Simulation summary

crystal	symmetry	case	experimental value	method	cell volume per atom [A^3/atom]
As1 B4 N3	Amm2	-	-	PBEsol	7.7
wurtzite InAs	P63mc	+2% uniaxial strain along [0001]	unstrained InAs (F-43m): volume = 27.79 Å³/atom (diffraction)	r²SCAN	28.8
Cu1 Hf1 Mg1 O4	Imma	-	-	r²SCAN	11.4
Ag2 Se3 Sn1	Cmc2₁	-4.5% equibiaxial strain in (001)	-	r²SCAN	26.6